r2SCAN run on Ga2RuO5 [P-1] finished: formation energy per atom = -1.64 eV atom⁻¹
r2SCAN run on FeCoAl2 [P2/m] finished: ρ = 5.87 g/cm³, energy relative to the most stable decomposition products = 32 meV per atom, cohesive energy = 4.50 eV atom⁻¹, D(E_F) = 0.34 per eV per atom
r2SCAN+rVV10 run on Hf3P2S3 [Cmcm] finished: ρ = 6.24 g/cm³, energy relative to the most stable decomposition products = 203 meV per atom, cohesive energy = 5.93 eV atom⁻¹
r2SCAN+rVV10 run on Na4MgWO6 [C2] finished: ρ = 4.94 g/cm³, energy relative to the most stable decomposition products = 12 meV per atom, cohesive energy = 4.98 eV atom⁻¹
r2SCAN run on PdNbO4 [P2/c] finished: average volume per atom = 11.4 Å3/atom
r2SCAN run on NiPt [R-3m] finished: net spin moment = 0.57 μB per atom; vs experimental value: Ni0.5Pt0.5 (alloy, Fm-3m): saturation moment per atom = 0.22 μB (average moment per atom)
r2SCAN run on Bi3RhZrIr3O14 [C2] finished: formation energy per atom = -1.41 eV atom⁻¹
HSE06 run on BeAl2SiN4 [Pc] finished: net spin moment = 0.00 μB per atom
r2SCAN run on Y12FeCo4Pb [Immm] finished: K_0 = 55 GPa
r2SCAN+rVV10 run on GeV2S7 [P1] (remark: the magnetic order is undecided) finished: max. atomic moment = 0.91 μB, magnetisation μ_0M = 0.11 T, FM stabilisation energy against the most favourable competing order = 0.0 meV per magnetic atom
r2SCAN run on MnCoAl2 [P42/mmc] finished: K_0 = 110 GPa
r2SCAN+rVV10 run on GaGeSb [P-3m1] finished: shear modulus μ = 36 GPa, modulus of elasticity in tension = 90 GPa
a learned potential, on a structure that the potential relaxed and DFT didn't run on Sr3Pt3H8 [P4/mmm] finished: volume of the MLFF-optimized structure without DFT optimization = 11.67 Å3/atom, energy of formation ΔE_f from a machine-learned interatomic potential at the geometry optimized with that potential rather than DFT = -0.530 eV atom⁻¹, MLIP energy above competing phases (MLIP-relaxed structure, no DFT relaxation) = 80 meV per atom
r2SCAN run on Nb3Fe8Zn [P3m1] (remark: the magnetic order is undecided) finished: max. atomic moment = 2.62 μB, magnetisation μ_0M = 0.00 T, absolute DOS spin polarization at E_F = 0.00 %, FM stabilisation energy against the most favourable competing order = -3 meV per magnetic atom
r2SCAN+rVV10 run on CuSnO3 [P21/c] finished: average volume per atom = 11.4 Å3/atom
r2SCAN run on BaCdO2 (101) [I-42d] (remark: perhaps lowered by a distortion) finished: E_surf = 0.69 J/m2
r2SCAN run on Ba3WInP4 [P21/c] finished: calculated direct band gap = 0.36 eV
r2SCAN run on SrMn2SiAs [I4mm] finished: formation energy per atom = -0.65 eV atom⁻¹
r2SCAN run on MnCoRhAs [F-43m] finished: average volume per atom = 13.2 Å3/atom
r2SCAN+U+rVV10 run on FeNbO2F4 [Pc] finished: max. atomic moment = 4.09 μB, magnetisation μ_0M = 0.00 T, FM stabilisation energy against the most favourable competing order = -92 meV per magnetic atom
r2SCANh run on Ti2ON2 [Ibca] finished: net spin moment = 0.00 μB per atom
r2SCAN+rVV10 run on BiGeTe3 (0001) [P-31c] finished: ionization potential = 5.24 eV
r2SCAN+rVV10 run on GaTiSbO6 [P321] finished: ρ = 6.00 g/cm³, energy relative to the most stable decomposition products = 30 meV per atom, cohesive energy = 5.44 eV atom⁻¹
r2SCAN+rVV10 run on Mn6CN2 [I41/amd] finished: max. atomic moment = 3.25 μB, magnetisation μ_0M = 0.00 T, absolute DOS spin polarization at E_F = 0.00 %, FM stabilisation energy against the most favourable competing order = -128.7 meV per magnetic atom
HSE06 run on La4Ti5TcO18 [P-3] finished: average volume per atom = 12.4 Å3/atom
r2SCAN run on Ba3CS [C2/m] finished: net spin moment = 0.02 μB per atom
r2SCAN run on half-Heusler MnCoSb [F-43m] finished: formation energy per atom = -0.14 eV atom⁻¹
r2SCAN run on VPd6Sb (331) [Fm-3m] finished: E_surf = 1.57 J/m2
r2SCAN+rVV10 run on BiScIrO6 [P2] finished: ρ = 8.01 g/cm³, energy relative to the most stable decomposition products = 45 meV per atom, cohesive energy = 5.28 eV atom⁻¹, D(E_F) = 0.27 per eV per atom
HSE06 run on Bi2Se3 [C2/m] finished: calculated bandgap = 0.84 eV; vs experimental value: Bi2Se3 (tetradymite type, R-3m): band gap = 0.28 eV
HSE06 run on KFeTe2 [I-42d] finished: calculated direct band gap = 1.47 eV, calculated band gap in the presence of spin-orbit coupling = 1.26 eV
r2SCAN+rVV10 run on 1T'-TaTe2 finished: ρ = 9.04 g/cm³, energy relative to the most stable decomposition products = -41 meV per atom, cohesive energy = 4.88 eV atom⁻¹, D(E_F) = 0.34 per eV per atom; vs experimental value: density = 9.4 g/cm³